First-principles data

YSc2InN4 (I-4m2)
functional: MACE-MPA-0 (machine-learned potential)
K_0: 182 GPa

GaScN2 (P-6m2)
functional: DFT-PBEsol
atomic volume: 12.1 A^3/atom

B1 scandium mononitride
functional: DFT-PBEsol
K_0: 214 GPa
observed: bulk modulus = 221 GPa (powder, synchrotron XRD in a diamond anvil cell to 53.9 GPa)

chalcopyrite lithium gallium telluride (I-42d, #122)
functional: DFT-PBEsol
K_0: 29 GPa

Hg6VMg (P-6m2, #187)
functional: DFT-PBE
ρ: 12.09 g/cm³
average nearest-neighbor distance: 3.095 Å
lattice constant a: 6.288 Å
c-axis length: 5.130 Å
V-site bond length averaged over the 12 nearest neighbours: 3.132 Å

Mg2ZnO3 (P-3m1), -2.4% uniaxial strain along [0001]
functional: RPBE+D4
remark: without LO-TO splitting
ω_max(Γ): 618 cm^-1

TaVCSn (Pmm2)
functional: DFT-PBE
remark: doubtful
⟨v_F⟩: 2.935 10⁵ m/s

MnZr2P2 (P6_3/mmc, #194)
functional: DFT-PBE
lattice constant a: 3.967 Å
c-axis length: 11.87 Å

rock salt zirconium monoarsenide
functional: rSCAN
electronic DOS in a window of about ±0.2 eV centered on the Fermi energy: 0.501 states/eV per atom
⟨v_F⟩: 7.380 10⁵ m/s
Voigt–Reuss–Hill shear modulus: 68.61 GPa
isotropic Young's modulus in the Voigt–Reuss–Hill (VRH) scheme: 174.2 GPa
c11: 310.9 GPa
c12: 33.51 GPa

Pt3ZrSe8 (P2/m, #10), under 4 GPa pressure
functional: PBE+D3(BJ)
atomic volume: 20.0 A^3/atom

dirhodium phosphide (Rh2P) (Pnma, #62)
functional: DFT-PBE
remark: doubtful: it includes the strain energy of another functional's geometry
ΔH_f: -0.57 eV per atom

lithium indium telluride (LiInTe2) (P3m1, #156), (0001)-plane biaxial strain: +1.5%
functional: DFT-PBE
frequency of the lowest Γ-point optical mode (negative values denote imaginary frequencies): 32.73 cm^-1

InSbSe2Te, sheet
functional: DFT-PBE
hole effective mass (harmonic mean over directions): 0.346 m_e

Sc5InN6 (Cm, #8)
functional: DFT-r2SCAN
computed smallest direct gap: 2.278 eV

sinoite (disilicon dinitride oxide), (010)-plane biaxial strain: -2.4%
functional: PET-OMAD-S+D3(BJ) (machine-learned potential)
remark: without LO-TO splitting
ω_max(Γ): 1078 cm^-1

PtTe (R-3m), +2% biaxial strain in the (0001) plane, other dimensions held
functional: PBE+rVV10L
electronic DOS in a window of about ±0.2 eV centered on the Fermi energy: 0.477 states/eV per atom
⟨v_F⟩: 7.984 10⁵ m/s

1T-TiSe2 (P-3m1), -0.5% biaxial strain in the (0001) plane
functional: PBE+D3(BJ)
electronic DOS in a window of about ±0.2 eV centered on the Fermi energy: 0.316 states/eV per atom
⟨v_F⟩: 4.302 10⁵ m/s
strain-induced change in total energy: 0.561 meV atom⁻¹
⟨σ_∥⟩ (tension positive): -0.675 GPa

Ti6BSi2 (P-62m), +2% biaxial strain in the (0001) plane
functional: DFT-PBEsol
computed band gap E_g: 0.00 eV

ordered In1.5Al0.5O3 (R3, #146), shear strain of +1.8% between the [1-100] and [0001] directions
functional: DFT-PBE
average nearest-neighbor distance: 2.014 Å
minimum distance from In to its nearest neighbors: 2.124 Å
first-shell In bond distance (max.): 2.337 Å

CoY2AsO7 (Imma, #74)
functional: DFT-r2SCAN
total magnetic moment per atom: 0.00 μB/atom

Ga3AlN4 (Cm), +3% biaxial strain in the (100) plane
functional: DFT-PBE
atomic volume: 12.0 A^3/atom

BC8 silicon
functional: Tersoff (force field)
atomic volume: 18.3 A^3/atom
observed: volume = 18.26 Å³/atom (diffraction)

titania (TiO2) (P3_121, #152), at the lattice parameters of SnO2
functional: DFT-PBE
frequency of the lowest Γ-point optical mode (negative values denote imaginary frequencies): 88.26 cm^-1
mean electronic dielectric constant ε_∞: 3.791
directionally averaged long-wavelength refractive index: 1.947
refractive index difference n_e − n_o: 0.111
observed: unstrained TiO2 (phase not stated): refractive index = 2.555 (single crystal, at 690.7 nm, 298 K); unstrained TiO2 (rutile, P42/mnm): electronic permittivity = 7.3 (square of refractive index), size of the birefringence = 0.287 (mean value)

Sn2Ge3SiN8 (Cm), +0.5% biaxial strain in the (001) plane
functional: DFT-r2SCAN
strain-induced change in total energy: 0.962 meV atom⁻¹
⟨σ_∥⟩ (tension positive): 2.744 GPa